Calculated properties

| Crystal | Symmetry | System | Functional | Result | experiment |
|---|---|---|---|---|---|
| potassium sodium selenide (K5NaSe3) | P-62m | - | r2SCAN meta-GGA | lattice parameter a 8.931 angstrom; lattice constant c 4.739 angstrom; ρ 2.310 g/cc; mean distance to the closest neighbouring atom 3.074 angstrom | - |
| titanium tantalum nitride (Ti2Ta3N5) | R-3m | under an applied pressure of 20 GPa | r2SCAN meta-GGA | lattice parameter a 2.988 angstrom; lattice constant c 37.39 angstrom; ρ 12.21 g/cc; mean distance to the closest neighbouring atom 2.111 angstrom; ⟨dNN⟩ (Ti site, 6-fold coordination) 2.085 angstrom | - |
| barium lead hafnium oxide (BaPbHf2O6) | P4/mmm | - | r2SCAN meta-GGA | lattice parameter a 5.875 angstrom; lattice constant c 4.156 angstrom; ρ 9.233 g/cc; mean distance to the closest neighbouring atom 2.249 angstrom; shortest center-to-vertex distance in the Ba coordination polyhedron 2.937 angstrom; longest Ba bond length in the first coordination shell 2.938 angstrom | - |
| chromium tantalum telluride (CrTaTe4) | P2/m | ferromagnetic configuration | rev-vdW-DF2 | lattice parameter a 6.424 angstrom; lattice constant b 3.731 angstrom; lattice constant c 6.657 angstrom; ρ 7.737 g/cc; mean distance to the closest neighbouring atom 2.726 angstrom; angle β between the conventional lattice vectors a and c 90.10 ° | - |
| CuBiTe2 | R3m | - | DFT (PBEsol) | lattice parameter a 4.339 angstrom; lattice constant c 23.19 angstrom; ρ 6.954 g/cc; mean distance to the closest neighbouring atom 2.683 angstrom | - |
| Ru3Ni intermetallic | Immm | under an applied pressure of 4.5 GPa | DFT (PBEsol) | lattice parameter a 2.739 angstrom; lattice constant b 4.224 angstrom; lattice constant c 8.732 angstrom; ρ 11.90 g/cc; mean distance to the closest neighbouring atom 2.426 angstrom; shortest center-to-vertex distance in the Ni coordination polyhedron 2.396 angstrom | - |
| Sb4S3Te3 | C2/m | - | PBE+D3(BJ) | lattice parameter a 20.14 angstrom; lattice constant b 4.073 angstrom; lattice constant c 6.904 angstrom; ρ 5.682 g/cc; mean distance to the closest neighbouring atom 2.770 angstrom; angle β between the conventional lattice vectors a and c 94.52 ° | - |
| LiPb2O6I | Fm-3m | -1.5% equibiaxial strain in (111) | DFT (PBE) | lattice parameter a 8.031 angstrom; ρ 8.266 g/cc; mean distance to the closest neighbouring atom 2.104 angstrom; shortest center-to-vertex distance in the O coordination polyhedron 1.899 angstrom; longest O bond length in the first coordination shell 2.116 angstrom; strain perpendicular to the (111) plane 1.119 % | - |
| ZnGeN2 | P3m1 | +2.4% [11-20] uniaxial strain | DFT (PBE) | lattice parameter a 3.209 angstrom; lattice constant c 5.337 angstrom; ρ 5.701 g/cc; mean distance to the closest neighbouring atom 1.893 angstrom; shortest center-to-vertex distance in the Ge coordination polyhedron 1.799 angstrom; longest Ge bond length in the first coordination shell 2.017 angstrom | - |
| In2PAs | P3m1 | -1.5% [0001] uniaxial strain | DFT (PBEsol) | lattice parameter a 4.236 angstrom; lattice constant c 6.833 angstrom; ρ 5.247 g/cc; mean distance to the closest neighbouring atom 2.562 angstrom; shortest center-to-vertex distance in the In coordination polyhedron 2.539 angstrom; longest In bond length in the first coordination shell 2.621 angstrom | - |
| Li4AgF5 | R-3m | - | DFT (PBE) | lattice parameter a 2.929 angstrom; lattice constant c 38.76 angstrom; ρ 3.989 g/cc; mean distance to the closest neighbouring atom 2.087 angstrom; shortest center-to-vertex distance in the Ag coordination polyhedron 2.505 angstrom; longest Ag bond length in the first coordination shell 2.505 angstrom | - |
| iron nickel boride (Fe7NiB4) | Amm2 | under an applied pressure of 10 GPa | DFT (PBE) | lattice parameter a 4.158 angstrom; lattice constant b 7.039 angstrom; lattice constant c 7.078 angstrom; ρ 7.902 g/cc; mean distance to the closest neighbouring atom 2.097 angstrom; shortest center-to-vertex distance in the Fe coordination polyhedron 2.119 angstrom | - |
| thorium molybdenum boride (ThMoB4) | Cmmm | - | r2SCAN meta-GGA | lattice parameter a 7.492 angstrom; lattice constant b 9.624 angstrom; lattice constant c 3.787 angstrom; ρ 9.031 g/cc; mean distance to the closest neighbouring atom 2.057 angstrom | a = 7.481, b = 9.658, c = 3.771 Å (diffraction, on the paper's own axes), density 9.05 g/cm³ (X-ray density, X-ray diffraction) |
| hafnium zirconium carbide (HfZrC2) | R-3m | +2% equibiaxial strain in (0001) | DFT (PBEsol) | lattice parameter a 3.345 angstrom; lattice constant c 15.88 angstrom; ρ 9.508 g/cc; mean distance to the closest neighbouring atom 2.336 angstrom; shortest center-to-vertex distance in the C coordination polyhedron 2.331 angstrom; longest C bond length in the first coordination shell 2.352 angstrom | - |
| GeBi2Sb2Te7 | P3m1 | - | rev-vdW-DF2 | lattice parameter a 4.346 angstrom; lattice constant c 23.82 angstrom; ρ 6.935 g/cc; mean distance to the closest neighbouring atom 3.055 angstrom | - |
| bismutocolumbite (BiNbO4) | - | - | DFT (PBEsol) | lattice parameter a 5.693 angstrom; lattice constant b 11.66 angstrom; lattice constant c 4.992 angstrom; ρ 7.334 g/cc; mean distance to the closest neighbouring atom 1.950 angstrom | a = 5.683, b = 11.717, c = 4.985 Å (diffraction, on the paper's own axes); BiNbO4 (phase not stated): density 7.297 g/cm³ (from XRD lattice parameters) |
| D019 Ti3Ga | - | - | DFT (PBEsol) | lattice parameter a 5.620 angstrom; lattice constant c 4.595 angstrom; ρ 5.636 g/cc; mean distance to the closest neighbouring atom 2.760 angstrom; shortest center-to-vertex distance in the Ga coordination polyhedron 2.792 angstrom; longest Ga bond length in the first coordination shell 2.810 angstrom | a = 5.742, c = 4.635 Å (diffraction) |
| CuInGeS4 | I-4 | -2.4% equibiaxial strain in (001) | DFT (PBE) | lattice parameter a 5.494 angstrom; lattice constant c 10.51 angstrom; ρ 3.972 g/cc; mean distance to the closest neighbouring atom 2.305 angstrom; shortest center-to-vertex distance in the In coordination polyhedron 2.499 angstrom; longest In bond length in the first coordination shell 2.499 angstrom | unstrained CuInGeS4 (tetragonal): density 4.02 g/cm³ (directly measured density) |
| Hf3Ti2Ga3 intermetallic | P63/mcm | - | DFT (PBEsol) | lattice parameter a 7.784 angstrom; lattice constant c 5.388 angstrom; ρ 9.872 g/cc; mean distance to the closest neighbouring atom 2.713 angstrom; shortest center-to-vertex distance in the Hf coordination polyhedron 2.720 angstrom; longest Hf bond length in the first coordination shell 3.304 angstrom | - |
| Mo2AlN3 | Immm | at 8 GPa | DFT (PBEsol) | lattice parameter a 2.808 angstrom; lattice constant b 4.109 angstrom; lattice constant c 9.457 angstrom; ρ 7.941 g/cc; mean distance to the closest neighbouring atom 2.011 angstrom; ⟨dNN⟩ (Mo site, 6-fold coordination) 2.163 angstrom | - |
| CaMgF4 | Cmmm | +1.2% uniaxial strain along [100] | DFT (PBE) | lattice parameter a 7.062 angstrom; lattice constant b 7.129 angstrom; lattice constant c 3.306 angstrom; ρ 2.801 g/cc; mean distance to the closest neighbouring atom 2.071 angstrom; shortest center-to-vertex distance in the Ca coordination polyhedron 2.255 angstrom | - |
| anti-CdCl2-type Cs2O | - | -1% equibiaxial strain in (0001) | DFT (PBEsol) | lattice parameter a 4.084 angstrom; lattice constant c 20.89 angstrom; ρ 4.653 g/cc; mean distance to the closest neighbouring atom 2.810 angstrom; shortest center-to-vertex distance in the O coordination polyhedron 2.810 angstrom; longest O bond length in the first coordination shell 2.810 angstrom | unstrained Cs2O (R-3m): a = 4.256, c = 18.99 Å (X-ray powder diffraction), density 4.65 g/cm³ |
| TiCoCu2 intermetallic | Pmmm | +0.75% [100] uniaxial strain | DFT (PBE) | lattice parameter a 2.612 angstrom; lattice constant b 3.923 angstrom; lattice constant c 4.897 angstrom; ρ 7.740 g/cc; mean distance to the closest neighbouring atom 2.402 angstrom; shortest center-to-vertex distance in the Co coordination polyhedron 2.449 angstrom | - |
| ferrite (Fe) | - | - | DFT (PBE) | lattice parameter a 2.840 angstrom; ρ 8.097 g/cc; mean distance to the closest neighbouring atom 2.459 angstrom | a = 2.86 Å, density 7.86 g/cm³ (pure) |